Np2Se5 in P42/nmc by DFT-PBEsol => cell length a 5.396 Å, length of lattice vector c 10.31 Å, density ρ 9.608 g/cc, nearest-neighbor distance averaged over all atoms 2.735 Å, shortest interatomic distance 2.622 Å [observed: a = 5.449, c = 10.643 Å (100 K, diffraction)]